## ordered In0.4Al0.6As (space group Cm), neutral point defect As_Al (site 3 of 3), 30-atom cell, from the pure elements
revPBE results
remark: doubtful: it includes the strain energy of another functional's geometry
defect formation enthalpy ΔH_f: 2.16 eV

## GeSSe (space group P3m1), 2D form, 3 layers
DFT-LDA results
remark: doubtful
electron work function: 5.75 eV

## GaAl5P3As3 (space group P3m1)
GFN1-xTB (tight binding) results
bulk modulus B: 67 GPa

## α-quartz SiO2(0001) (space group P3221), 7.3 Å film
PBE+D3(BJ) results
electron affinity (EA): 4.78 eV
lab value: SiO2 (amorphous): electron affinity 0.9 eV (298 K)

## Sn2NBr (space group Pmn21)
SCAN results
calculated VBM–CBM gap: 0.35 eV

## δ-GaSe (space group P63mc), 2D form, 2 layers
PBE+D3(BJ) results
mean nearest-neighbour (NN) spacing: 2.468 Å
vertical height h between the lowest and highest atoms: 12.79 Å
mean interlayer spacing ⟨d⟩: 7.963 Å

## ordered BeZn0.5Cd0.5Se1.5Te0.5 (space group Pmm2)
r2SCAN+D3(BJ) results
m_e*: 0.22 m0

## ScTaO4 (space group Cmmm)
DFT (PBE) results
a-axis length: 6.712 Å
unit cell dimension b: 6.931 Å
cell length c: 3.135 Å

## CdTeMoO6 (space group P-421m)
PBE+D3(BJ) results
cell volume per atom: 14.2 Å3/atom
lab value: volume 14.05 Å³/atom (diffraction)

## MoO3-II, point defect Nb_Mo, 1 in 8
rev-vdW-DF2 results
energy of substitution: -0.23 eV

## VSe2 (space group P-3m1), 2D form, 2 layers
rev-vdW-DF2 results
remark: not the ground state
electron work function: 5.26 eV
lab value: VSe2 (P-3m1): work function 5 eV (film, 1 layer, 300 K, synchrotron photoemission)

## cuprite Cu2O(111), 12.5 Å film
vdW-DF-cx results
ionization energy: 4.94 eV
lab value: ionisation energy 5.54 eV (cuprite, simple cubic, (111) face, 300 K, photoemission with 6 eV laser light)

## Mo, (111) slab, about 8 Å thick
AM05 results
mean density of states in a window of roughly ±0.2 eV centred on E_F: 0.720 states/eV per atom

## vacancy-ordered double perovskite Rb2SnBr6(111) (space group Fm-3m), 18.4 Å film
WC results
electron affinity (EA): 4.87 eV

## Al2NP(11-20) (space group P3m1), 5.2 Å film
DFT (PBE) results
mean nearest-neighbour (NN) spacing: 1.975 Å
height difference between the highest and lowest nuclei in the film: 4.353 Å
smallest interatomic separation: 1.816 Å

## In2GaAl3N6 (space group P31m), (10-10) surface, 14.8 Å film
MACE-MPA-0+D3(BJ) (machine-learned potential) results
surface energy: 1.82 J m⁻²

## SiAl2 (space group P-3m1)
MACE-MPA-0 (machine-learned potential) results
E_form: 0.16 eV per atom

## Ta3HfTi4Si8 (space group Pmm2)
r2SCAN meta-GGA results
remark: doubtful: it includes the strain energy of another functional's geometry
E_form: -0.39 eV per atom

## BaSc2B2O7 (space group R32)
DFT (PBE) results
bulk modulus B: 69 GPa

## SnCuPF (space group P4/mmm)
AM05 results
bulk modulus B: 78 GPa

## WHfSTe3, neutral S vacancy in a sheet, 36-atom cell
DFT (PBEsol) results
remark: doubtful
electron work function: 4.94 eV

## PtPd2Ni3Si3(010) (space group Amm2), 15.9 Å film
DFT (PBE) results
mean nearest-neighbour (NN) spacing: 2.361 Å
height difference between the highest and lowest nuclei in the film: 14.58 Å
smallest interatomic separation: 2.300 Å

## anti-La2O3-type Mg3Sb2, neutral point defect V_Mg (6-fold site), 45-atom cell
SCAN results
calculated largest eigenvalue gap in the neighborhood of the Fermi level: 0.396 eV
calculated highest occupied to lowest unoccupied eigenvalue gap: 0.000 eV
lab value: undoped Mg3Sb2 (P-3m1): band gap 0.82 eV (0 K)

## Ti2AlC MAX phase (space group P63/mmc), neutral Al-on-Ti antisite, 32-atom cell, from the pure elements
PET-MAD-S 1.6 (machine-learned potential) results
defect formation enthalpy ΔH_f: 1.71 eV

## D88 Ti5Si3, point defect Ge_Si, 8.33% Ge
rSCAN results
mean density of states in a window of roughly ±0.4 eV centred on E_F: 0.629 states/eV per atom

## WTe2, neutral point defect W_Te in a sheet, 36-atom cell
DFT-LDA results
remark: doubtful: the moment doesn't fit the electron count, so bands are partly filled on this k-mesh
calculated largest eigenvalue gap in the neighborhood of the Fermi level: 0.989 eV
calculated highest occupied to lowest unoccupied eigenvalue gap: 0.000 eV

## WIrO4 (space group Cmmm)
r2SCAN meta-GGA results
calculated VBM–CBM gap: 0.00 eV

## Al3GaP4 (space group P-43m)
DFT (PBEsol) results
a-axis length: 5.464 Å
theoretical density: 2.796 g/cc
mean nearest-neighbour (NN) spacing: 2.365 Å
Ga–neighbour distance averaged over the 4 closest atoms: 2.365 Å

## alpha-SrSi2, neutral point defect Si_i, 24-atom cell, Si-rich
PET-MAD-S 1.6 (machine-learned potential) results
defect formation enthalpy ΔH_f: 2.48 eV

## half-Heusler TiCoSb(110), 12.5 Å film
r2SCAN meta-GGA results
ionization energy: 4.42 eV

## Ba3Cd2As4(010) (space group C2/m), 9.3 Å film
MACE-MPA-0 (machine-learned potential) results
surface energy: 0.60 J m⁻²

## ordered In0.75Ga0.25P (space group Cm)
r2SCAN meta-GGA results
E_form: -0.39 eV per atom